Relaxed structures from a DFT study of Ce on Si's site in GeSi (F-43m)

They can include metastable forms and reference structures, such as a clean host or a free molecule. Learned potentials proposed many of the starting structures, and made any amorphous part.

A periodic cell (1 Ce, 27 Ge and 26 Si atoms, charge +2, net moment 2 μB), relaxed in HSE06:
54
Lattice="-8.3202 0 8.3202 0 8.3202 8.3202 -8.3202 8.3202 0" pbc="T T T"
Ge -2.827 5.599 2.787
Ge -0.527 3.007 3.297
Si -4.195 4.173 4.13
Si -6.955 6.98 4.072
Si -9.861 9.513 4.317
Ge -5.536 5.637 5.462
Ge -5.532 11 5.545
Ge -2.809 2.844 5.586
Ge -0.011 5.601 5.607
Ge -8.293 8.236 5.606
Si -6.913 4.18 6.805
Si -9.694 6.819 6.944
Si -4.14 6.944 6.915
Si -12.388 9.469 6.851
Si -6.942 9.681 6.953
Si -9.672 12.492 6.974
Ge -4.961 3.094 7.731
Ge -2.685 5.639 8.309
Ge -5.538 8.286 8.313
Ge -2.771 11.005 8.308
Ge -8.307 11.07 8.335
Ge -5.53 13.811 8.307
Ge -8.271 5.465 8.36
Ge -11.026 8.213 8.372
Ge -16.464 8.38 8.487
Si -9.805 4.155 9.715
Si -12.555 6.944 9.701
Si -6.93 6.923 9.703
Si -9.684 9.678 9.702
Si -4.177 9.682 9.716
Ce -15.206 10.895 9.685
Si -12.349 12.5 9.685
Si -6.933 12.475 9.708
Si -9.62 15.301 9.735
Ge -14.037 8.38 10.906
Ge -5.592 5.459 11.042
Ge -2.837 8.236 11.07
Ge -8.322 8.277 11.101
Ge -11.09 11.007 11.102
Ge -5.558 11.071 11.082
Ge -8.33 13.822 11.106
Si -12.544 9.604 12.408
Si -9.718 6.933 12.497
Si -6.923 9.679 12.461
Si -9.703 12.425 12.477
Si -12.495 15.136 12.466
Si -15.267 12.47 12.585
Ge -5.591 8.215 13.804
Ge -11.087 8.342 13.863
Ge -8.326 11.01 13.864
Ge -11.096 13.775 13.867
Si -9.636 9.61 15.318
Si -12.48 12.413 15.253
Si -15.242 15.268 15.334

A periodic cell (1 Ce, 27 Ge and 26 Si atoms, charge -4), relaxed in HSE06 with forces of up to 0.17 eV/Å left:
54
Lattice="-8.3202 0 8.3202 0 8.3202 8.3202 -8.3202 8.3202 0" pbc="T T T"
Ge -5.496 2.776 2.762
Ge -8.297 5.545 2.754
Ge -1.004 3.544 3.833
Si -6.837 6.954 4.084
Si -4.121 4.187 4.169
Si -9.846 9.572 4.228
Ge -5.574 5.525 5.525
Ge -8.267 8.287 5.485
Ge -8.277 2.76 5.567
Ge -11.204 11.036 5.631
Si -9.62 6.908 6.901
Si -4.112 6.905 6.891
Si -6.908 9.723 6.871
Si -9.707 12.497 6.863
Si -6.836 4.11 6.974
Si -12.582 9.689 7.027
Ge -11.007 2.758 8.324
Ge -8.255 5.521 8.297
Ge -11.05 8.287 8.257
Ge -5.51 8.318 8.263
Ge -8.312 11.102 8.266
Ge -11.061 13.82 8.333
Ge -16.42 8.326 8.374
Ge -14.028 10.907 8.501
Si -12.509 12.432 9.618
Si -9.636 15.257 9.606
Si -9.615 4.172 9.729
Si -12.433 6.93 9.657
Si -6.875 6.943 9.669
Si -9.689 9.707 9.665
Si -4.121 9.704 9.674
Si -6.898 12.478 9.671
Ce -16.047 10.256 10.548
Ge -13.882 8.333 10.884
Ge -13.787 13.868 11.048
Ge -11.057 16.575 11.018
Ge -11.067 5.578 11.058
Ge -8.284 8.323 11.061
Ge -11.103 11.081 11.059
Si -15.238 12.505 12.311
Si -12.508 9.639 12.402
Si -12.437 15.24 12.405
Si -9.694 6.979 12.475
Si -6.89 9.706 12.466
Si -9.675 12.447 12.456
Ge -8.255 5.567 13.813
Ge -13.872 11.106 13.765
Ge -11.06 13.854 13.84
Ge -13.808 16.605 13.828
Ge -11.069 8.371 13.852
Si -12.441 12.419 15.213
Si -15.209 15.255 15.209
Si -9.608 9.629 15.293
Ge -13.81 13.839 16.583

A periodic cell (1 Ce, 27 Ge and 26 Si atoms), relaxed in HSE06:
54
Lattice="-8.3202 0 8.3202 0 8.3202 8.3202 -8.3202 8.3202 0" pbc="T T T"
Ge -2.803 5.541 2.777
Ge -8.624 11.081 3.096
Si -6.939 7.015 4.061
Si -4.174 4.15 4.158
Si -9.862 9.563 4.314
Ge -5.557 5.649 5.435
Ge -5.541 11.014 5.541
Ge -8.321 8.243 5.585
Ge -11.178 11.064 5.625
Ge -8.325 13.855 5.589
Si -6.953 4.246 6.809
Si -4.148 6.93 6.922
Si -6.951 9.673 6.946
Si -9.715 6.85 6.96
Si -12.53 9.526 6.98
Si -9.716 12.466 6.951
Ge -4.78 3.44 7.563
Ge -5.546 8.287 8.322
Ge -2.759 11.014 8.323
Ge -8.326 11.069 8.329
Ge -5.541 13.825 8.321
Ge -10.996 13.958 8.337
Ge -8.316 5.481 8.377
Ge -11.081 8.221 8.38
Ge -16.461 8.393 8.472
Ce -15.025 10.778 9.437
Si -6.942 6.922 9.719
Si -9.708 9.677 9.707
Si -4.169 9.672 9.726
Si -6.94 12.465 9.713
Si -12.372 12.557 9.742
Si -9.621 15.324 9.718
Si -9.752 4.107 9.759
Si -12.54 6.918 9.754
Ge -14.013 8.413 10.903
Ge -8.339 8.284 11.115
Ge -11.104 11.023 11.116
Ge -5.555 11.068 11.098
Ge -13.93 13.798 11.101
Ge -8.326 13.846 11.103
Ge -11.137 16.558 11.101
Si -12.535 9.595 12.432
Si -9.72 6.898 12.501
Si -6.928 9.674 12.484
Si -15.302 12.427 12.543
Si -9.703 12.447 12.485
Si -12.509 15.165 12.496
Ge -11.09 8.32 13.866
Ge -8.332 11.02 13.885
Ge -11.107 13.788 13.886
Ge -13.931 16.534 13.861
Si -9.656 9.592 15.314
Si -12.49 12.407 15.272
Si -15.301 15.231 15.319

A periodic cell (1 Ce, 27 Ge and 26 Si atoms, charge -1, net moment 1 μB), relaxed in HSE06 with forces of up to 0.17 eV/Å left:
54
Lattice="-8.3202 0 8.3202 0 8.3202 8.3202 -8.3202 8.3202 0" pbc="T T T"
Ge -2.805 5.521 2.773
Ge -8.444 10.979 2.935
Si -6.943 7.003 4.078
Si -4.163 4.143 4.181
Si -9.79 9.607 4.244
Ge -5.564 5.64 5.456
Ge -5.558 11.027 5.54
Ge -8.333 8.25 5.576
Ge -2.775 8.323 5.551
Ge -11.144 11.001 5.588
Ge -8.324 13.835 5.602
Si -6.974 4.26 6.854
Si -4.158 6.944 6.935
Si -6.959 9.674 6.946
Si -9.749 12.46 6.942
Si -9.723 6.867 6.968
Si -12.56 9.598 7.001
Ge -4.668 3.643 7.452
Ge -5.561 8.294 8.337
Ge -2.753 11.024 8.344
Ge -8.342 11.07 8.326
Ge -5.546 13.831 8.328
Ge -8.352 5.487 8.397
Ge -11.111 8.243 8.364
Ge -11.032 13.938 8.355
Ge -16.496 8.346 8.47
Ce -14.878 10.65 9.245
Si -6.955 6.919 9.735
Si -9.728 9.681 9.711
Si -4.168 9.671 9.735
Si -6.944 12.458 9.717
Si -9.648 15.3 9.728
Si -9.73 4.087 9.798
Si -12.529 6.917 9.766
Si -12.438 12.555 9.77
Ge -14.009 8.387 10.925
Ge -8.35 8.293 11.123
Ge -11.124 11.038 11.119
Ge -5.553 11.068 11.112
Ge -13.952 13.807 11.146
Ge -8.332 13.835 11.113
Ge -11.125 16.567 11.116
Si -12.542 9.601 12.443
Si -9.725 6.89 12.51
Si -6.935 9.677 12.501
Si -15.339 12.417 12.535
Si -9.714 12.445 12.5
Si -12.514 15.183 12.507
Ge -8.334 11.032 13.908
Ge -11.117 13.797 13.899
Ge -13.919 16.554 13.887
Si -9.666 9.594 15.323
Si -12.497 12.402 15.284
Si -15.309 15.228 15.31

A periodic cell (1 Ce, 27 Ge and 26 Si atoms, charge +2, net moment 2 μB), relaxed in DD-RSH-CAM:
54
Lattice="-8.3202 0 8.3202 0 8.3202 8.3202 -8.3202 8.3202 0" pbc="T T T"
Ge -2.824 5.601 2.778
Ge -0.539 3.015 3.314
Si -4.195 4.175 4.127
Si -6.957 6.984 4.069
Si -9.867 9.503 4.323
Ge -5.536 5.642 5.457
Ge -5.53 10.995 5.545
Ge -2.811 2.845 5.587
Ge -0.007 5.603 5.607
Ge -8.291 8.233 5.612
Si -6.907 4.176 6.801
Si -12.384 9.457 6.847
Si -9.694 6.816 6.95
Si -4.141 6.944 6.916
Si -6.941 9.681 6.955
Si -9.671 12.494 6.975
Ge -4.956 3.088 7.724
Ge -2.685 5.643 8.312
Ge -5.541 8.281 8.316
Ge -2.768 10.999 8.305
Ge -8.305 11.072 8.337
Ge -5.527 13.811 8.304
Ge -8.265 5.459 8.355
Ge -11.024 8.211 8.381
Ge -16.446 8.388 8.495
Si -9.804 4.152 9.713
Si -6.932 6.918 9.706
Si -12.565 6.95 9.705
Si -9.681 9.68 9.704
Si -4.182 9.684 9.714
Ce -15.214 10.925 9.691
Si -12.348 12.493 9.681
Si -6.933 12.481 9.708
Si -9.611 15.305 9.73
Ge -14.053 8.391 10.895
Ge -5.589 5.454 11.042
Ge -2.836 8.236 11.061
Ge -8.323 8.276 11.102
Ge -11.094 11.004 11.106
Ge -5.561 11.073 11.081
Ge -8.334 13.822 11.109
Si -12.549 9.596 12.402
Si -9.72 6.931 12.497
Si -6.926 9.68 12.461
Si -9.705 12.421 12.477
Si -12.492 15.134 12.46
Si -15.264 12.469 12.587
Ge -5.592 8.212 13.796
Ge -11.086 8.345 13.864
Ge -8.327 11.01 13.866
Ge -11.096 13.775 13.868
Si -9.629 9.602 15.323
Si -12.478 12.408 15.253
Si -15.24 15.271 15.335

A periodic cell (1 Ce, 27 Ge and 26 Si atoms, charge -4, net moment 2 μB), relaxed in DD-RSH-CAM with forces of up to 0.19 eV/Å left:
54
Lattice="-8.3202 0 8.3202 0 8.3202 8.3202 -8.3202 8.3202 0" pbc="T T T"
Ge -5.511 2.765 2.764
Ge -8.298 5.555 2.758
Ge -0.961 3.62 3.782
Si -6.832 6.966 4.076
Si -4.151 4.185 4.184
Si -9.782 9.597 4.174
Ge -5.597 5.523 5.538
Ge -8.265 8.282 5.479
Ge -8.283 2.746 5.579
Ge -11.162 11.027 5.593
Si -9.606 6.886 6.916
Si -4.124 6.9 6.898
Si -6.913 9.71 6.877
Si -9.714 12.499 6.882
Si -6.832 4.075 6.99
Si -12.537 9.671 6.985
Ge -11.016 2.737 8.319
Ge -8.253 5.479 8.325
Ge -11.033 8.275 8.258
Ge -5.522 8.305 8.273
Ge -8.313 11.09 8.273
Ge -11.065 13.824 8.346
Ge -16.395 8.347 8.406
Ge -13.981 10.863 8.463
Si -12.457 6.951 9.645
Si -12.511 12.406 9.611
Si -9.623 15.27 9.6
Si -9.699 4.21 9.714
Si -6.881 6.931 9.674
Si -9.69 9.703 9.671
Si -4.132 9.692 9.677
Si -6.909 12.476 9.678
Ce -16.006 10.352 10.488
Ge -13.926 8.35 10.857
Ge -13.795 13.842 11.041
Ge -11.041 16.581 11.015
Ge -11.123 5.605 11.078
Ge -8.284 8.317 11.063
Ge -11.108 11.071 11.066
Si -12.532 9.631 12.384
Si -9.658 12.434 12.445
Si -15.22 12.559 12.39
Si -12.431 15.224 12.396
Si -9.711 6.988 12.483
Si -6.897 9.7 12.473
Ge -13.871 11.089 13.774
Ge -11.039 13.839 13.828
Ge -13.802 16.592 13.814
Ge -8.274 5.601 13.857
Ge -11.087 8.382 13.859
Si -12.44 12.425 15.213
Si -15.196 15.272 15.228
Si -9.6 9.614 15.308
Ge -13.818 13.826 16.589

A periodic cell (1 Ce, 27 Ge and 26 Si atoms, net moment 2 μB), relaxed in DD-RSH-CAM with forces of up to 0.11 eV/Å left:
54
Lattice="-8.3202 0 8.3202 0 8.3202 8.3202 -8.3202 8.3202 0" pbc="T T T"
Ge -2.794 5.542 2.77
Ge -8.627 11.074 3.104
Si -6.941 7.023 4.049
Si -4.165 4.153 4.155
Si -9.866 9.547 4.318
Ge -5.556 5.657 5.421
Ge -2.771 8.32 5.549
Ge -5.534 11.009 5.541
Ge -8.315 8.239 5.591
Ge -11.179 11.056 5.627
Ge -8.318 13.849 5.58
Si -6.956 4.256 6.799
Si -4.147 6.926 6.923
Si -6.949 9.677 6.949
Si -9.713 12.465 6.944
Si -9.719 6.854 6.963
Si -12.558 9.538 7.004
Ge -4.746 3.494 7.526
Ge -5.544 8.286 8.323
Ge -2.753 11.009 8.323
Ge -8.327 11.07 8.331
Ge -5.538 13.822 8.322
Ge -10.993 13.953 8.338
Ge -8.314 5.486 8.376
Ge -11.086 8.227 8.382
Ge -16.453 8.383 8.486
Ce -15.032 10.811 9.408
Si -6.942 6.927 9.722
Si -9.71 9.679 9.709
Si -4.168 9.673 9.727
Si -6.941 12.466 9.716
Si -12.375 12.552 9.747
Si -9.62 15.319 9.721
Si -9.743 4.101 9.754
Si -12.545 6.922 9.757
Ge -14.029 8.427 10.884
Ge -8.341 8.287 11.118
Ge -11.112 11.015 11.121
Ge -5.554 11.07 11.1
Ge -13.932 13.798 11.101
Ge -8.331 13.838 11.11
Ge -11.142 16.551 11.1
Si -12.544 9.581 12.428
Si -9.719 6.898 12.503
Si -6.928 9.676 12.485
Si -15.293 12.417 12.536
Si -9.706 12.437 12.492
Si -12.514 15.166 12.503
Ge -8.332 11.01 13.896
Ge -11.107 13.788 13.888
Ge -13.937 16.536 13.867
Si -9.649 9.576 15.326
Si -12.487 12.403 15.275
Si -15.304 15.224 15.323

A periodic cell (1 Ce, 27 Ge and 26 Si atoms, charge -1, net moment 1 μB), relaxed in DD-RSH-CAM with forces of up to 0.19 eV/Å left:
54
Lattice="-8.3202 0 8.3202 0 8.3202 8.3202 -8.3202 8.3202 0" pbc="T T T"
Ge -2.799 5.521 2.769
Ge -8.465 10.958 2.957
Si -6.947 7.008 4.069
Si -4.158 4.144 4.175
Si -9.816 9.585 4.266
Ge -5.557 5.649 5.443
Ge -5.555 11.02 5.537
Ge -8.333 8.239 5.583
Ge -11.158 11.002 5.6
Ge -8.319 13.834 5.599
Si -6.971 4.269 6.843
Si -4.152 6.949 6.929
Si -6.96 9.673 6.946
Si -9.746 12.46 6.937
Si -9.728 6.86 6.973
Si -12.583 9.603 7.021
Ge -4.655 3.663 7.44
Ge -5.557 8.294 8.334
Ge -2.749 11.017 8.342
Ge -8.342 11.071 8.324
Ge -5.543 13.829 8.326
Ge -11.02 13.948 8.347
Ge -8.347 5.483 8.398
Ge -11.114 8.245 8.364
Ge -16.471 8.361 8.49
Ce -14.884 10.703 9.263
Si -6.952 6.922 9.732
Si -9.728 9.681 9.708
Si -4.168 9.67 9.736
Si -6.943 12.458 9.715
Si -9.638 15.307 9.73
Si -9.724 4.077 9.798
Si -12.532 6.919 9.765
Si -12.428 12.566 9.766
Ge -14.027 8.398 10.904
Ge -8.349 8.294 11.12
Ge -11.128 11.035 11.115
Ge -5.553 11.068 11.111
Ge -13.956 13.802 11.141
Ge -8.334 13.829 11.114
Ge -11.134 16.555 11.115
Si -12.548 9.593 12.432
Si -9.721 6.89 12.508
Si -6.933 9.676 12.5
Si -15.339 12.406 12.531
Si -9.716 12.439 12.502
Si -12.521 15.175 12.511
Ge -11.089 8.33 13.866
Ge -8.33 11.027 13.912
Ge -11.119 13.791 13.9
Ge -13.922 16.553 13.889
Si -9.655 9.586 15.33
Si -12.496 12.395 15.285
Si -15.309 15.23 15.314

A periodic cell (27 Ge and 27 Si atoms), relaxed in HSE06 with forces of up to 0.11 eV/Å left:
54
Lattice="-8.3202 0 8.3202 0 8.3202 8.3202 -8.3202 8.3202 0" pbc="T T T"
Ge -2.771 2.77 -0.001
Ge -8.317 8.317 -0.001
Ge -0.003 2.773 2.775
Ge -8.323 5.547 2.776
Ge -2.774 5.542 2.779
Ge -5.548 8.318 2.77
Si -4.166 4.163 4.162
Si -6.931 6.938 4.158
Si -9.706 9.706 4.158
Ge -0.004 5.542 5.545
Ge -8.323 8.311 5.548
Ge -2.777 8.314 5.55
Ge -8.325 2.771 5.554
Ge -2.78 2.772 5.551
Ge -5.551 5.545 5.55
Si -6.931 4.159 6.935
Si -9.71 6.933 6.938
Si -4.164 6.936 6.937
Si -12.485 9.708 6.936
Si -6.932 9.708 6.928
Si -9.71 12.483 6.936
Ge -8.32 5.538 8.318
Ge -11.099 8.316 8.322
Ge -5.554 8.314 8.325
Ge -13.871 11.085 8.322
Ge -8.32 11.086 8.32
Ge -11.098 13.864 8.324
Ge -5.55 13.862 8.321
Si -9.709 4.165 9.708
Si -12.48 6.932 9.71
Si -6.936 6.928 9.709
Si -15.259 9.711 9.71
Si -9.714 9.712 9.71
Si -4.158 9.707 9.704
Si -12.485 12.478 9.704
Si -6.938 12.482 9.712
Si -9.705 15.259 9.704
Ge -8.318 8.32 11.09
Ge -11.104 11.089 11.098
Ge -5.548 11.084 11.093
Ge -13.864 13.86 11.093
Ge -11.098 16.63 11.094
Si -9.707 6.941 12.481
Si -12.484 9.704 12.483
Si -6.938 9.712 12.487
Si -15.256 12.485 12.479
Si -9.709 12.479 12.479
Si -12.486 15.255 12.485
Ge -13.868 11.092 13.862
Ge -11.095 13.861 13.868
Ge -13.87 16.637 13.872
Si -9.709 9.704 15.255
Si -12.482 12.479 15.254
Si -15.258 15.253 15.252
